Computed values

1. NaInS2 (Pna21): HSE06 hybrid DFT theoretical direct gap E<sub>g</sub>^dir 3.17 eV
2. CsC2N5 (C2/c): HSE06 hybrid DFT theoretical direct gap E<sub>g</sub>^dir 5.59 eV
3. V<sub>4</sub>Sr<sub>4</sub>O<sub>11</sub> (R-3m): HSE06 hybrid DFT theoretical direct gap E<sub>g</sub>^dir 2.14 eV
4. Be<sub>4</sub>ZnTe<sub>5</sub> (I-4): HSE06 hybrid DFT theoretical direct gap E<sub>g</sub>^dir 3.27 eV, theoretical energy gap including spin-orbit interaction 2.44 eV
5. BiSrO<sub>2</sub>Cl (Cmcm): HSE06 hybrid DFT theoretical direct gap E<sub>g</sub>^dir 4.60 eV [experimental value: band gap = 3.5 eV (powder)]
6. α-lead(II) orthovanadate: HSE06 hybrid DFT theoretical direct gap E<sub>g</sub>^dir 4.08 eV
7. ordered Mg<sub>0.2</sub>Cd<sub>0.8</sub>S (I-4m2): HSE06 hybrid DFT theoretical direct gap E<sub>g</sub>^dir 2.48 eV, theoretical energy gap including spin-orbit interaction 2.45 eV
8. Sn<sub>3</sub>MgBr<sub>8</sub> (R-3m): HSE06 hybrid DFT theoretical direct gap E<sub>g</sub>^dir 2.81 eV